DFT results

Task: estimate the PET-OMAD-S (machine-learned potential) result for CdSnPSb [R3m].
Answer: E_f 0.11 eV atom⁻¹

Task: estimate the PBE+U result for Rb2Ti3CrO9 [C2/m].
Answer: E_f -2.93 eV atom⁻¹

Q: What does PBE+D3 give for Ga₂GeSiO₇ [Cm] (remark: doubtful: it includes the strain energy of another functional's geometry)?
A: The E_f is -1.98 eV atom⁻¹.

Measurements on HfSiO4 (I41/amd) find a formation enthalpy of -2050 kJ/mol (powder, 298 K, drop solution calorimetry).
Task: estimate the PBEsol result for HfSiO4 [P21/c].
Answer: E_f -3.10 eV atom⁻¹